| Formula | measured | Theory | Volume [A^3/atom] |
|---|---|---|---|
| perovskite SmCrO3 | SmCrO3 (Pm-3m): volume 11.50 Å³/atom (diffraction) | r²SCAN | 11 |